Task: estimate the DFT (r2SCAN) result for lanthanum orthotantalate in C2/m.
Answer: frequency of the lowest Γ-point optical mode (negative values denote imaginary frequencies) -32.75 cm^-1

Q: What does DFT (PBEsol) give for In5NAs3Sb in R3m?
A: The frequency of the lowest Γ-point optical mode (negative values denote imaginary frequencies) is 26.12 cm^-1.

Task: estimate the r²SCAN+D3(BJ)-ATM result for LaBiSc2O6 in R3.
Answer: frequency of the lowest Γ-point optical mode (negative values denote imaginary frequencies) 83.96 cm^-1, relative permittivity ε_r (electronic contribution, averaged over directions) 5.123, polarization-averaged long-wavelength refractive index 2.264 and birefringence (n_e − n_o) -0.088

Q: What does DFT (PBEsol) give for Nb3Te4 in P63/m?
A: The frequency of the lowest Γ-point optical mode (negative values denote imaginary frequencies) is 56.21 cm^-1.

Q: What does DFT (r2SCAN) give for Mn2CoGa in P4mm?
A: The frequency of the lowest Γ-point optical mode (negative values denote imaginary frequencies) is 181.4 cm^-1.

Q: What does SevenNet-0 (machine-learned potential) give for Zr2Zn3Si in Pmm2?
A: The frequency of the lowest Γ-point optical mode (negative values denote imaginary frequencies) is 59.68 cm^-1.

Task: estimate the DFT (PBEsol) result for Au6As2O6SeS in R3.
Answer: frequency of the lowest Γ-point optical mode (negative values denote imaginary frequencies) 23.81 cm^-1

Task: estimate the DFT (PBEsol) result for NaIn2I3 in Immm.
Answer: frequency of the lowest Γ-point optical mode (negative values denote imaginary frequencies) 16.98 cm^-1, relative permittivity ε_r (electronic contribution, averaged over directions) 6.558 and polarization-averaged long-wavelength refractive index 2.561

Q: What does DFT (PBEsol) give for BaSrMgMoO6 in F-43m (at a pressure of 10 GPa)?
A: The frequency of the lowest Γ-point optical mode (negative values denote imaginary frequencies) is -69.79 cm^-1, the relative permittivity ε_r (electronic contribution, averaged over directions) is 5.012, the polarization-averaged long-wavelength refractive index is 2.239 and the birefringence (n_e − n_o) is 0.000.

Task: estimate the MACE-MPA-0 (machine-learned potential) result for W2SO5 in P4mm (+1.5% biaxial strain in the (110) plane, other dimensions held) (remark: doubtful: it relaxed to a cell whose proportions differ from the given one's by over 8%).
Answer: frequency of the lowest Γ-point optical mode (negative values denote imaginary frequencies) 23.71 cm^-1

Q: What does PET-OMAD-S (machine-learned potential) give for W2Mo4RuCu in Pmmm?
A: The frequency of the lowest Γ-point optical mode (negative values denote imaginary frequencies) is 90.18 cm^-1.

Task: estimate the PET-MAD-S 1.6 (machine-learned potential) result for La3ZnIn2 in P4/mmm ((001) biaxial strain, ε = +1.5%).
Answer: frequency of the lowest Γ-point optical mode (negative values denote imaginary frequencies) 46.35 cm^-1

Q: What does PET-OMat-S (machine-learned potential) give for Ni5SiAs in P4/mmm (uniaxially strained by -0.5% along [001])?
A: The frequency of the lowest Γ-point optical mode (negative values denote imaginary frequencies) is 138.4 cm^-1.

Task: estimate the DFT (r2SCAN) result for strontium yttrate in Cmcm.
Answer: frequency of the lowest Γ-point optical mode (negative values denote imaginary frequencies) 53.48 cm^-1, average lattice thermal conductivity at 300 K 8.464 W/mK and Tr(κ_L)/3 at 300 K with zero isotopic mass variance 8.480 W/mK
Experiment gives SrY2O4 (Pnma) a thermal conductivity of 7.6 W/(m K) (polycrystal, 99% dense, 300 K, laser flash with DSC heat capacity).

Task: estimate the HISS result for TiLi in P4/nmm.
Answer: frequency of the lowest Γ-point optical mode (negative values denote imaginary frequencies) 108.9 cm^-1

Q: What does DFT (r2SCAN) give for Cd2Sc3InO8 in R-3m ((0001) biaxial strain, ε = -2.4%)?
A: The frequency of the lowest Γ-point optical mode (negative values denote imaginary frequencies) is 105.9 cm^-1, the relative permittivity ε_r (electronic contribution, averaged over directions) is 4.196, the polarization-averaged long-wavelength refractive index is 2.048 and the birefringence (n_e − n_o) is 0.049.

Q: What does DFT (PBEsol) give for BaCdOSe in P63mc ((0001) biaxial strain, ε = +1.5%)?
A: The frequency of the lowest Γ-point optical mode (negative values denote imaginary frequencies) is 40.51 cm^-1, the relative permittivity ε_r (electronic contribution, averaged over directions) is 5.766, the polarization-averaged long-wavelength refractive index is 2.401 and the birefringence (n_e − n_o) is -0.302.

Task: estimate the r²SCAN+D3(BJ) result for InSiTe3 in P-31m (uniaxially strained by -2.4% along [1-100]).
Answer: frequency of the lowest Γ-point optical mode (negative values denote imaginary frequencies) 39.06 cm^-1

Q: What does PET-OMAD-S (machine-learned potential) give for W3Nb in Cmcm?
A: The frequency of the lowest Γ-point optical mode (negative values denote imaginary frequencies) is 137.4 cm^-1.

Q: What does PET-OMat-S (machine-learned potential) give for Heusler HfCu2Al in Fm-3m?
A: The frequency of the lowest Γ-point optical mode (negative values denote imaginary frequencies) is 137.2 cm^-1.

Q: What does DFT (PBEsol) give for In7P2As2Sb3 in R3m?
A: The frequency of the lowest Γ-point optical mode (negative values denote imaginary frequencies) is 21.58 cm^-1.

Q: What does DFT (PBEsol) give for Sc2GaN3 in I4/mmm ((001) biaxial strain, ε = +2%)?
A: The frequency of the lowest Γ-point optical mode (negative values denote imaginary frequencies) is -111.4 cm^-1.

Task: estimate the BEEF-vdW result for RbAlSe2 in R-3m.
Answer: frequency of the lowest Γ-point optical mode (negative values denote imaginary frequencies) 67.55 cm^-1

Q: What does DFT (PBEsol) give for Nb2Mo3Al in R-3m?
A: The frequency of the lowest Γ-point optical mode (negative values denote imaginary frequencies) is 139.7 cm^-1, the basal-plane ρ_e-ph at 300 K is 16.60 μΩ-cm, the ρ_c (phonon-limited, 300 K) is 18.56 μΩ-cm, the electron-phonon coupling constant λ is 0.272 and the 300 K electron mean free path is 8.391 nm.

Task: estimate the hybrid DFT (HSE06) result for AlGa3P4 in P3m1.
Answer: frequency of the lowest Γ-point optical mode (negative values denote imaginary frequencies) 67.92 cm^-1

Task: estimate the hybrid DFT (HSE06) result for Cu3Zn2Al in Cmmm.
Answer: frequency of the lowest Γ-point optical mode (negative values denote imaginary frequencies) 50.89 cm^-1

Task: estimate the DFT (PBEsol) result for Si2CGe in P3m1.
Answer: frequency of the lowest Γ-point optical mode (negative values denote imaginary frequencies) 50.13 cm^-1

Task: estimate the DFT (PBEsol) result for W2Nb in Cmcm (+1.2% biaxial strain in the (100) plane).
Answer: frequency of the lowest Γ-point optical mode (negative values denote imaginary frequencies) 122.7 cm^-1

Q: What does SOGGA give for Ga2InN2As in P3m1?
A: The frequency of the lowest Γ-point optical mode (negative values denote imaginary frequencies) is 63.62 cm^-1.

Task: estimate the MACE-MPA-0 (machine-learned potential) result for ZrIr7 in Fm-3m.
Answer: frequency of the lowest Γ-point optical mode (negative values denote imaginary frequencies) 72.70 cm^-1

Q: What does PET-OMat-S (machine-learned potential) give for La2Ir3Ge in R-3m?
A: The frequency of the lowest Γ-point optical mode (negative values denote imaginary frequencies) is 55.96 cm^-1.

Task: estimate the rigid-ion Morse (force field) result for ordered Si0.5Ge0.5O2 in P1 (remark: doubtful).
Answer: frequency of the lowest Γ-point optical mode (negative values denote imaginary frequencies) 38.99 cm^-1